DFT results

crystal; space group; system; method; result; measured
AlBN2; P-4m2; -; GGA-PBEsol; "c33 515.7 GPa; c44 212.2 GPa; ν (Hill average) 0.227; Vickers hardness H_V from an empirical formula 26.92 GPa; speed of sound (longitudinal, polycrystalline) 12.22 km s⁻¹; shear sound speed (polycrystalline) 7.256 km s⁻¹"; -
fluorite-type PtAl2; Fm-3m; -; r²SCAN; "electron-phonon interaction constant lambda 0.432; 300 K electron mean free path 13.22 nm"; -
LiNi2Sn; Fm-3m; on the lattice of MgNi2Sn; SCAN; net magnetic moment μ 0.1 μB per atom; -
Pt (platinum); -; -; r²SCAN; mean atomic volume 15 Å³ per atom; volume = 15.08 Å³/atom (diffraction)
CrB-type calcium monosilicide; -; at 8 GPa; GGA-PBEsol; bulk resistivity at room temperature 27 μΩ cm; CaSi (Cmcm) at ambient pressure: resistivity = 282 μΩ cm (polycrystal, 273 K)
SnSi3; P-4m2; -2.4% uniaxial strain along [100]; HSE; calculated direct gap E_g,dir 0.794 eV; -
InScN2; P4/nmm; 2 + 2 superlattice; GGA-PBEsol; electron effective mass 0.30 m_0; -
LiYGe; P63mc; -; PET-OMat-S (machine-learned potential); formation enthalpy -0.7 eV atom⁻¹; -